DFT results

- BeSO4 (I-4): GW (G0W0@PBE) computed band gap 10.18 eV
- Ga₃P₂As (I4̄m2): PBE0 computed band gap 2.60 eV
- ordered Mg₀.₇₅Zn₀.₂₅O (P4/mmm): DFT-PBEsol computed band gap 2.55 eV
- NiPtAg2Au4 (P4/mmm): DFT-PBEsol computed band gap 0.00 eV
- Ni₂Pd₂GeSi₃ (Pm), biaxially strained by +3% in the (001) plane: MS2 computed band gap 0.00 eV
- Hf₄CN₃ (Pm3̄m), constrained to the Nb₄CN₃ lattice: SCAN computed band gap 0.00 eV
- lithium bismuthate (R3̄c), biaxially strained by -2% in the (0001) plane: DFT-PBEsol computed band gap 0.75 eV; vs measured: unstrained LiBiO3 (Pccn): optical gap 1.8 eV (diffuse reflectance)
- Mn₂BiSbO₆ (R3): DFT-HSE06 computed band gap 0.00 eV
- PdAg₂Br₄ (P4/mmm): HSE06@PBE computed band gap 1.47 eV
- ordered In₀.₅Ga₀.₅N (P4̄m2), under uniaxial strain of -2% in the [100] direction: HSE06@PBE computed band gap 1.10 eV; vs measured: In0.5Ga0.5N (alloy, wurtzite, P63mc): band gap 1.75 eV (film, 295 K, optical absorption)
- manganese(II) fluoride (P4₂/mnm), constrained to the NiF₂ lattice: DFT-PBE computed band gap 1.97 eV; vs measured: unstrained MnF2 (rutile, P42/mnm): band gap 9.0 eV
- LiNa₂ClBr₂ (P3m1), biaxially strained by -2% in the (0001) plane: GW (G0W0@LDA) computed band gap 6.56 eV
- Bi₃Al₂In (P3m1), constrained to the InAl₂Sb₃ lattice: DFT (LDA) computed band gap 0.00 eV
- Al₂InP₃ (P3m1): GW (G0W0@LDA) computed band gap 1.82 eV
- yttrium tantalate (C2/m), under uniaxial strain of -2% in the [100] direction: DFT-PBE computed band gap 3.71 eV; vs measured: YTaO4 (P2/c): optical gap 5.1 eV (at an unstated temperature, from absorption and luminescence, on a powder)
- 6H-silicon carbide (P6₃mc), biaxially strained by +1.5% in the (0001) plane: HSE06@PBE computed band gap 2.89 eV; vs measured: unstrained SiC (6H, P63mc): band gap 3.02 eV
- MoHfTi₂C₄ (C2/m), under uniaxial strain of -2.4% in the [010] direction: DFT-r2SCAN computed band gap 0.00 eV
- Pb₂SbNbO₆ (Pmm2): DFT-HSE06 computed band gap 1.29 eV
- yttrium scandate (R3c): DFT-HSE06 computed band gap 6.32 eV; vs measured: YScO3 (amorphous): band gap 6.0 eV (film)
- lanthanum yttrium oxide (P3̄m1), biaxially strained by -0.5% in the (101̄0) plane: PW91 computed band gap 3.96 eV
- high tridymite (silica): DFT-HSE06 computed band gap 7.15 eV; vs measured: SiO2 (phase not stated): band gap 9.0 eV (indirect)
- ordered Si₀.₅Ge₀.₅ (I4̄m2): WC computed band gap 0.37 eV; vs measured: Si0.5Ge0.5 (alloy, amorphous): optical gap 1.43 eV (film, hydrogenated a-Si,Ge:H, about 50 at.% Ge, magnetron sputtered, Tauc plot)
- monoclinic tungsten(VI) oxide (P2₁/c), biaxially strained by -1.2% in the (100) plane: DFT-PBEsol computed band gap 1.43 eV; vs measured: WO3 (P21/c): band gap 2.7 eV (n-type)
- wurtzite lithium iodide, +2.4% equibiaxial strain in (0001), other strain components zero: GW (G0W0@PBE) computed band gap 6.30 eV; vs measured: LiI (P63mc): optical gap 6.12 eV (film, exciton spectrum)